Computed values

crystal  space group  expt.  functional  result
GaTi5Se8  P1  -  HSE06 hybrid DFT  maximum magnitude of the atomic-sphere moment μ(Ti) 0.84 μ_B
LiCo2O4  No. 15  -  HSE06 hybrid DFT  maximum magnitude of the atomic-sphere moment μ(Co) 1.03 μ_B
NiSeCl  No. 59  -  HSE06 hybrid DFT  maximum magnitude of the atomic-sphere moment μ(Ni) 0.94 μ_B
CCOC (Ca2CuO2Cl2)  No. 139  ordered moment = 0.25 μB (for Cu, neutron diffraction)  HSE06 hybrid DFT  maximum magnitude of the atomic-sphere moment μ(Cu) 0.67 μ_B
CuZrS3  No. 11  -  HSE06 hybrid DFT  maximum magnitude of the atomic-sphere moment μ(Cu) 0.46 μ_B
RbHgRu2O8  No. 12  -  HSE06 hybrid DFT  maximum magnitude of the atomic-sphere moment μ(Ru) 0.55 μ_B; maximum magnitude of the atomic-sphere moment μ(O) 0.21 μ_B
Co4B6O13  No. 217  -  HSE06 hybrid DFT  maximum magnitude of the atomic-sphere moment μ(Co) 2.53 μ_B
CaMn2F10  No. 5  -  HSE06 hybrid DFT  maximum magnitude of the atomic-sphere moment μ(Mn) 2.42 μ_B
BaMn2V2O8  No. 142  -  HSE06 hybrid DFT  maximum magnitude of the atomic-sphere moment μ(Mn) 4.17 μ_B
MnNpO4  No. 65  -  HSE06 hybrid DFT  maximum magnitude of the atomic-sphere moment μ(Mn) 4.06 μ_B; maximum magnitude of the atomic-sphere moment μ(Np) 1.20 μ_B
Sr3YbMn2O8  No. 38  -  HSE06 hybrid DFT  maximum magnitude of the atomic-sphere moment μ(Mn) 3.05 μ_B; maximum magnitude of the atomic-sphere moment μ(Yb) 0.98 μ_B
Na3Y2CrO6  C2/m  -  HSE06 hybrid DFT  maximum magnitude of the atomic-sphere moment μ(Cr) 2.54 μ_B
CaNF  C2/m  -  HSE06 hybrid DFT  maximum magnitude of the atomic-sphere moment μ(N) 0.34 μ_B
CaNiF4  No. 15  -  HSE06 hybrid DFT  maximum magnitude of the atomic-sphere moment μ(Ni) 1.75 μ_B
La3Ti2O7  No. 69  -  HSE06 hybrid DFT  maximum magnitude of the atomic-sphere moment μ(Ti) 0.61 μ_B
V3Sb(PO4)4  No. 6  -  HSE06 hybrid DFT  maximum magnitude of the atomic-sphere moment μ(V) 1.54 μ_B